DFT results

| Compound | Space group | System | measured | Functional | Remark | Result |
|---|---|---|---|---|---|---|
| trigonal NbMoS<sub>3</sub>Se | P3m1 | - | - | DFT-r2SCAN | - | DOS near E<sub>F</sub> (about ±0.2 eV) 0.437 states/eV per atom |
| rhombohedral Sr<sub>2</sub>NBr (strontium nitride bromide) | R-3m | - | - | HSE06@PBE | - | computed bandgap energy 2.82 eV |
| VGaC2 | P6_3mc | - | - | PBE0 | - | computed E<sub>g</sub> (direct) 2.139 eV |
| monoclinic NiSnNb<sub>2</sub>O<sub>8</sub> | C2/m | - | - | DFT (LDA) | - | net spin moment 0.17 μB per atom |
| Li2CuO2 | C2/c | -1.5% uniaxial strain along [100] | unstrained Li2CuO2 (Immm): volume 9.85 Å³/atom (diffraction) | DFT (LDA) | - | cell volume per atom 9.5 A^3/atom |
| rhombohedral Fe<sub>4</sub>Ni | R-3m | at a pressure of 4.5 GPa | - | SevenNet-0 (machine-learned potential) | - | cell volume per atom 10.7 A^3/atom |
| CoOCl | - | free-standing 2D crystal | - | AM05 | - | computed bandgap energy 0.00 eV |
| hexagonal TaMoN<sub>2</sub> | P-6m2 | - | - | PET-OMAD-S (machine-learned potential) | - | E<sub>f</sub> -0.93 eV per atom |
| monoclinic KSbSe<sub>2</sub> | P2/c | (100) plane strained biaxially by -1.5% | unstrained KSbSe2 (P-1): volume 30.48 Å³/atom (diffraction) | PET-MAD-S 1.6 (machine-learned potential) | - | cell volume per atom 32.6 A^3/atom |
| orthorhombic Nb<sub>2</sub>ZrMoO<sub>8</sub> | Pmm2 | ε_[010] = -1.5%, uniaxial | - | DFT-PBEsol | - | computed bandgap energy 0.00 eV |
| monoclinic GeSi<sub>3</sub>O<sub>8</sub> | C2 | - | - | SevenNet-l3i5 (machine-learned potential) | - | cell volume per atom 15.4 A^3/atom |
| HgZnSe2 | P3m1 | -1% uniaxial strain along [0001] | - | SevenNet-l3i5 (machine-learned potential) | - | E<sub>strained</sub> − E<sub>unstrained</sub> 0.590 meV atom⁻¹; uniaxial stress (tension positive) -0.691 GPa |
| rhombohedral Rh<sub>2</sub>S<sub>3</sub> (rhodium(III) sulfide) | R-3c | at a pressure of 3 GPa | - | DFT-PBE | - | wavenumber of the lowest-lying optical phonon at the Brillouin zone centre (negative if imaginary) 161.3 cm⁻¹ |
| rutile magnesium fluoride | - | (001) plane strained biaxially by -2% | unstrained MgF2 (P42/mnm): highest zone-centre phonon 515 cm⁻¹ (polarized Raman scattering at room temperature) | DFT-PBE | without LO-TO splitting | highest optical phonon frequency at Γ 520 cm⁻¹ |
| orthorhombic Ti<sub>2</sub>NbVO<sub>8</sub> | Pmmm | (001) plane strained biaxially by -1.5% | - | DFT-PBE | - | cell volume per atom 10.6 A^3/atom |
| PbCdSSe | P3m1 | +1% uniaxial strain along [11-20], other dimensions held | - | DFT-PBE | doubtful | electron effective mass 0.13 m_e |
| tetragonal SiGe | I-4m2 | - | - | Tersoff (force field) | - | polycrystalline shear modulus in the Voigt-Reuss-Hill approximation 55.49 GPa; aggregate Young's modulus Y (VRH) 137.1 GPa; C<sub>11</sub> 168.8 GPa; C<sub>12</sub> 31.78 GPa; C<sub>13</sub> 59.21 GPa; C<sub>33</sub> 138.4 GPa |
| monoclinic Rb<sub>2</sub>AuCuO<sub>2</sub> | C2/m | - | - | DFT-r2SCAN | - | E<sub>f</sub> -0.98 eV per atom |
| trigonal Pb<sub>8</sub>C<sub>7</sub>Ge | P3m1 | - | - | revPBE | - | computed bandgap energy 0.00 eV |
| rhombohedral CsBiF<sub>4</sub> | R-3m | strained +2.25% in shear between [0001] and [1-100] | - | HSE06@PBE | - | computed E<sub>g</sub> (direct) 6.058 eV |
| YLuSi2O7 | C2 | -1.6% uniaxial strain along [001] | - | DFT-r2SCAN | - | computed bandgap energy 5.29 eV |
| trigonal Ga<sub>3</sub>P<sub>2</sub>As | P3m1 | - | - | DFT-PBE | - | E<sub>f</sub> -0.38 eV per atom |
| cubic Mg<sub>3</sub>CdS<sub>4</sub> | P-43m | - | - | GW (G₀W₀@PBEsol) | - | computed E<sub>g</sub> (direct) 4.055 eV |
| rhombohedral Ta<sub>2</sub>Nb<sub>2</sub>WP<sub>5</sub> | R-3m | - | - | DFT-PBEsol | - | DOS near E<sub>F</sub> (about ±0.2 eV) 0.724 states/eV per atom |